PET-OMat-S (machine-learned potential) predicts that Fe2PtPdNi8 in P2/m has an atomic volume of 11.8 Å^3/atom.
DFT-PBEsol predicts that C11b NbSi₂ in No. 139 has an atomic volume of 14.5 Å^3/atom. As measured, NbSi2 (P6222) has a volume of 14.60 Å³/atom (diffraction).
MACE-MPA-0 (machine-learned potential) gives PbGe in No. 216 an atomic volume of 32.1 Å^3/atom.
DFT-r2SCAN predicts that NaScRu₂O₆ in No. 121 has an atomic volume of 11.0 Å^3/atom.
MS2 gives trigonal Se in P3121 an atomic volume of 29.4 Å^3/atom. In the lab, it shows a volume of 26.10 Å³/atom (diffraction).
DFT (LDA) gives AlB₅N₆ in No. 187 an atomic volume of 9.6 Å^3/atom.
rev-vdW-DF2 predicts that ZnGeO2 in Cmc21 has an atomic volume of 11.9 Å^3/atom.
GFN1-xTB (tight binding) gives GeSi2N4 in Imma (-1.2% uniaxial strain along [100]) an atomic volume of 9.3 Å^3/atom.